First-principles data

PtCoNi6 (P4/mmm) | revPBE | D(E) averaged from about 0.4 eV below to about 0.4 eV above EF 1.417 states/eV per atom | DOS spin polarization near EF -66.54 % | highest spin magnetic moment among all atomic sites 1.819 μB
6R-calcium disilicide | PBEsol | lattice constant a 3.852 angstrom | lattice constant c 29.86 angstrom; vs measured: a = 3.856, c = 30.652 Å (6R polytype, hexagonal setting, powder X-ray diffraction with LaB6 standard)
hcp Ag (P63/mmc) | PBEsol | mean atomic volume 16.7 Å³ per atom; vs measured: volume = 17.81 Å³/atom (diffraction)
In2SiGeO7 (Cm) | PBE | calculated band gap 2.16 eV
LiTaO3 (Cmcm), (010) surface, 3.8 Å film | PBEsol | mean nearest-neighbor separation 1.888 angstrom | slab thickness between the outermost nuclei 2.301 angstrom | shortest interatomic distance 1.819 angstrom
BN (Fmm2), sheet, 3 layers | HSE06@PBE | calculated direct band gap 5.550 eV; vs measured: BN (hexagonal (layered), P63/mmc): smallest direct gap = 6.42 eV (film, 300 K, photocurrent excitation spectroscopy)
Ga2TlLa3In3 (P3, trigonal), substitutional Pb impurity at the Ga site (next to 3 In and 6 La), 1 of 6 replaced | PBE | lattice constant a 7.939 angstrom | lattice constant c 4.606 angstrom | mean distance between the dopant and its 9 nearest neighbours 3.296 angstrom | change in average atomic volume 1.846 %
InGa2N3 (P3m1), neutral N vacancy (site 2 of 6), 36-atom cell | PBEsol | mean outward displacement of first-shell atoms from the defect site 0.000 angstrom | displacement d_max of the most displaced host atom 0.128 angstrom
HfCoNiSi2 (I-4m2) | PBE | net spin moment 0.15 μB per atom
VCo2Sn (Fm-3m), (110) surface, 4.3 Å film | PBE | E_surf 1.35 J m-2
L12 FePd3(111) slab, thickness t = 8.8 Å | SevenNet-l3i5 (machine-learned potential) | E_surf 1.29 J m-2
hcp aluminum(11-20) slab, thickness t = 15.8 Å | PBE | calculated band gap 0.00 eV; vs measured: bulk Al (phase not stated): band gap = 0 eV (a metal, no gap)
Al3NbTi2 (P-3m1, trigonal) | MACE-MPA-0 (machine-learned potential) | mean atomic volume 16.5 Å³ per atom
Fe3NiB2 (Fmm2) | PET-OMat-S (machine-learned potential) | softest optical mode frequency at q = 0 (negative if unstable) 91.70 cm⁻¹
CoIrGeSi (P21, monoclinic) | PET-OMat-S (machine-learned potential) (remark: without LO-TO splitting) | highest Γ-point phonon frequency 399 cm⁻¹
Ir7Sc4Si6 (Im-3m, cubic), substitutional Hf impurity at the Sc site, 1 of 8 replaced | PET-OMAD-S (machine-learned potential) | substitution energy 0.14 eV
ZrO2, (100) film, about 9 Å thick, with Sn for the outermost Zr | PBEsol | mean nearest-neighbor separation 2.082 angstrom | distance between the outermost atomic planes 7.377 angstrom | nearest-neighbour distance from a substitution site to the rest of the slab 2.033 angstrom
MoW3SSe7 (P3m1, trigonal), substitutional Bi impurity at the W site (site 3 of 3), 1 of 9 replaced | LDA | calculated E_LUMO − E_HOMO 0.000 eV
BaCdSbF (P4/nmm), (100) surface, 7.0 Å film | PBE+D3(BJ) | E_vac − E_CBM 2.73 eV
BaSrCu4O4 (I-4m2) | PBE | mean atomic volume 16.1 Å³ per atom
SiAl2(10-10) slab (P-3m1, trigonal), thickness t = 22.2 Å | LDA (VWN) (remark: doubtful: it includes the strain energy of another functional's geometry) | E_surf 1.00 J m-2
AlGa5Sb6 (P2, monoclinic), neutral Al on the Sb site (next to 1 Al and 3 Ga), 24-atom simulation cell | PBEsol | mean outward displacement of first-shell atoms from the defect site -0.099 angstrom | displacement d_max of the most displaced host atom 0.121 angstrom
Mg7Li (P-6m2, hexagonal), neutral vacancy on the Mg sublattice (site 2 of 3), Li-rich chemical potentials, 48 atoms per supercell, biaxial ε∥ = +0.5% in (0001) | PBE+D3(BJ) (remark: doubtful: it includes the strain energy of another functional's geometry) | E_f 1.06 eV
MgZn2O3 (P3m1), neutral Mg vacancy, under +0.75% of biaxial strain in the (0001) plane ({111} on the underlying cubic axes), 24-atom cell | PBE | net μ_spin per cell 1.999 μB | highest spin magnetic moment among all atomic sites 0.356 μB